Experimentally, bulk TiN (rock-salt (B1), Fm-3m) has a band gap of 0 eV (a metal, no gap). According to GGA-PBEsol, the (0 0 1) surface plane of titanium(III) nitride (TiN) (14.7 Å thick layer) has a calculated E_gap of 0.00 eV.
Experiment gives bulk ZrO2 (tetragonal, P42/nmc) a band gap of 5.8 eV. According to HSE06@PBE, the (1 0 0) surface plane of zirconium(IV) oxide (ZrO2) (space group P4_2/nmc) (7.2 Å thick layer) has a calculated E_gap of 5.35 eV.
According to PBE0@PBE, Bi2Sb2SSe5 (space group Pm) has a calculated E_gap of 0.83 eV.
Experimentally, GeSe (Pnma) has a band gap of 1.26 eV (nanostructure, 4 layers, diffuse reflectance). According to PBE+rVV10L, a nanosheet of α-germanium(II) selenide (1-layer) has a calculated E_gap of 1.10 eV.